## LaPdGa4 (space group Cmcm), (110) surface, 12.5 Å film
BEEF-vdW results
remark: doubtful
electronic DOS in a window of about ±0.2 eV centered on the Fermi energy: 0.414 states/eV per atom

## Mo4Cr (space group I4/m, No. 87)
DFT (LDA) results
electronic DOS in a window of about ±0.4 eV centered on the Fermi energy: 0.735 states/eV per atom

## MnO (space group R-3m, No. 166), biaxially strained by -3.6% in the (0001) plane
DFT-PBEsol results
maximum site-projected spin moment: 4.248 μ_B
observed: unstrained MnO (NaCl type, rhombohedrally distorted, R-3m): ordered moment 4.7 μB (for Mn)

## Na2TlFeO4 (space group P2/m, No. 10), substitutional Hf impurity at the Tl site, 1 in every 4 substituted
hybrid DFT (HSE06) results
remark: doubtful: the run may have ended in a false, metastable or unconverged electronic or spin state
calculated width of the largest electronic gap close to E_F: 2.478 eV
calculated HOMO-LUMO energy gap ΔE_HL: 0.000 eV
total magnetic moment per cell: 0.000 μ_B
maximum site-projected spin moment: 4.101 μ_B

## Rb2LiTiCl6(10-10) (space group P-3m1, No. 164), 6.0 Å thin film
DFT (r2SCAN) results
net magnetic moment μ: 0.10 μB/atom

## KPF6 (space group R-3), O substituting for F, 4.17% O
DFT (r2SCAN) results
a-axis lattice constant: 7.155 Å
lattice parameter c: 7.051 Å
average distance from the impurity site to its closest neighbour: 1.658 Å
atomic volume change ΔΩ/Ω_0: 0.501 %

## K2NaMnCl6 (space group I4/m, No. 87)
hybrid DFT (HSE06) results
calculated width of the largest electronic gap close to E_F: 1.980 eV
calculated HOMO-LUMO energy gap ΔE_HL: 1.859 eV
maximum site-projected spin moment: 3.895 μ_B

## NaLiZnO2 (space group C2/m, No. 12)
SCAN+rVV10 results
remark: doubtful: it includes the strain energy of another functional's geometry
E_f: -1.77 eV per atom

## BaZnAlSi2(100) (space group I-4m2, No. 119), 6.7 Å thin film
r²SCAN+SOC results
electronic DOS in a window of about ±0.2 eV centered on the Fermi energy: 0.469 states/eV per atom

## Cu3Ag3Sn2Sb2 (space group Pm, No. 6)
AM05 results
remark: doubtful
electronic DOS in a window of about ±0.4 eV centered on the Fermi energy: 0.386 states/eV per atom

## rhombohedral CdSnO3, substitutional Bi impurity at the Sn site, 1 in every 8 substituted
LAK results
total magnetic moment per cell: 0.926 μ_B
maximum site-projected spin moment: 0.144 μ_B

## Na2CdMnCl6 (space group R3, No. 146), neutral vacant Na site (site 1 of 2), 30-atom cell, chemical potentials of the pure elements
PET-OMat-S (machine-learned potential) results
formation enthalpy: 3.46 eV

## Cs2TeI4 (space group I4/mmm, No. 139), substitutional Sb impurity at the Te site, 1 in every 4 substituted
r²SCAN+D3(BJ) results
remark: doubtful: it includes the strain energy of another functional's geometry
substitution energy E_sub: 0.04 eV

## Ta2Al(001) (space group I4_1/amd, No. 141), 19.4 Å thin film
DFT-PBEsol results
workfunction: 4.61 eV

## TaPt (space group P4/nmm, No. 129), neutral Ta-on-Pt antisite, Pt-rich limit, 32-atom supercell
DFT (LDA) results
remark: doubtful: it includes the strain energy of another functional's geometry
formation enthalpy: 3.21 eV

## alpha-V2O5
r²SCAN+rVV10 results
calculated width of the largest electronic gap close to E_F: 2.055 eV
calculated HOMO-LUMO energy gap ΔE_HL: 2.055 eV
observed: optical gap 2.38 eV (orthorhombic layered (Pmmn), optical reflectance)